According to r2SCAN meta-GGA, CdScAlSe₃Te (No. 1) has a lowest q = 0 optical phonon frequency ν_opt (minus sign if imaginary) of 50.24 1/cm, a mean electronic dielectric constant ε_∞ of 6.081 and a direction-averaged n(0) of 2.466.
According to MS0, SiC₂N₄ (No. 224) has a volume per atom of 20.8 Å^3/atom.
At the SevenNet-0 (machine-learned potential) level, BaNi3 (R-3m) shows a formation energy per atom of 0.03 eV/atom.
According to DFT (PBEsol), FeCo4Mn (P6/mmm) (-2.4% uniaxial strain along [0001]) (remark: doubtful) has a net magnetic moment μ of 0.63 μB per atom.
According to DFT (PBEsol), B₄PAsSb₂ (No. 38) (ε_biax = +1.5% in the (010) plane) has a lowest q = 0 optical phonon frequency ν_opt (minus sign if imaginary) of 93.61 1/cm, a mean κ_lat (T = 300 K) of 141.4 W/(m K) and an isotopically pure lattice thermal conductivity κ_pure at 300 K, averaged over x, y and z of 165.8 W/(m K).
At the HSE06 hybrid DFT level, Cu₃AsSe₃S (No. 160) (external pressure of 4 GPa) shows a volume per atom of 19.7 Å^3/atom.
At the HSE06 hybrid DFT level, zinc-blende gallium antimonide (ε_biax = -1.5% in the (110) plane) shows a theoretical bandgap energy of 0.89 eV. As measured, unstrained GaSb (cubic, F-43m) has a band gap of 0.7 eV (300 K).
According to HISS, Y₆BiO₁₂ (No. 148) (uniaxial strain ∥ [0001]: -2.4%, transverse dimensions constant) has a density of electronic states g(E) within roughly 0.4 eV on either side of the Fermi level of 0.419 states/eV per atom, a strain energy of 7.229 meV/atom and a uniaxial stress σ (positive in tension) of -7.239 GPa.
According to HSE06 hybrid DFT, Os₃As₂ (No. 164) has a volume per atom of 15.3 Å^3/atom.
At the SOGGA level, ordered Zr₀.₂₅Hf₀.₇₅C (No. 65) shows a volume per atom of 12.3 Å^3/atom.
At the PBEsol+D3 level, LiLa₂CuO₂S₂ (No. 115) (ε_biax = -0.8% in the (100) plane) shows a theoretical bandgap energy of 2.01 eV.
According to DFT (PBEsol), La₆Cu₃Ni (No. 38) has a volume per atom of 24.8 Å^3/atom.
At the PET-OMAD-S (machine-learned potential) level, ordered ScSi₀.₂₅Ge₀.₇₅ (No. 8) shows a formation energy per atom of -0.91 eV/atom.
According to DFT (PBEsol), K₂Li₄AsSb (No. 25) has a formation energy per atom of -0.57 eV/atom.
According to r2SCAN meta-GGA, AgHg₂GaTe₄ (No. 121) (ε_biax = -1.2% in the (001) plane) has a lattice parameter along the a axis of 6.386 Å, a lattice constant c of 12.86 Å, a calculated density of 6.897 g/cm3, an average nearest-neighbor distance of 2.708 Å, a shortest Te–neighbor distance in the first coordination shell of 2.642 Å and a maximum first-shell Te–neighbour separation r_max of 2.834 Å.
At the optB88-vdW level, Y4O (Pm-3m) shows a volume per atom of 23.9 Å^3/atom.
At the MACE-MPA-0 (machine-learned potential) level, In2SeBr3Cl (Fmm2) shows an ω_max(Γ) of the simulation cell of 209.6 1/cm and a formation energy referenced to the I4/mmm phases of In₂SeCl₄ and In₂SeBr₄ of 3.401 meV/atom.
At the HSE06 hybrid DFT level, In₅P₂As₂Sb (No. 8) (ε_[100] = -0.8%, uniaxial) shows a theoretical direct band gap of 0.489 eV.
According to DFT-LDA, TiPdGe (No. 216) (ε_biax = +0.75% in the (110) plane) has a volume per atom of 16.7 Å^3/atom. When unstrained TiPdGe (P-62m) is measured, the volume is 15.52 Å³/atom (293 K, diffraction).
According to DFT (PBEsol), WRuNi₂ (No. 139) has a lowest q = 0 optical phonon frequency ν_opt (minus sign if imaginary) of 123.3 1/cm, a phonon contribution to the basal-plane electrical resistivity at 300 K of 37.30 micro-ohm cm, a phonon-limited resistivity along the c axis at 300 K of 30.95 micro-ohm cm, an electron-phonon coupling strength λ of 0.535 and an electron mean free path at 300 K of 3.315 nm.
According to r²SCAN+D3(BJ), ordered PtSe₁.₅Te₀.₅ (No. 156) (ε_[1-100] = +2%, uniaxial) has a lattice parameter along the a axis of 3.872 Å, a lattice constant c of 10.16 Å, a calculated density of 9.626 g/cm3, an average nearest-neighbor distance of 2.559 Å, a shortest Se–neighbor distance in the first coordination shell of 2.534 Å and a maximum first-shell Se–neighbour separation r_max of 2.580 Å.
At the r²SCAN+D3(BJ) level, Cs₃RbN₆Cl₂ (No. 75) shows a mean electronic dielectric constant ε_∞ of 2.594, a direction-averaged n(0) of 1.611 and a Δn (n_e − n_o) of -0.095.
At the HSE06 hybrid DFT level, Rb₂Ba₂BiSb (No. 115) shows a theoretical direct band gap of 1.316 eV.
At the DFT (PBEsol) level, Cu₅Al₃ (No. 65) shows a theoretical bandgap energy of 0.00 eV.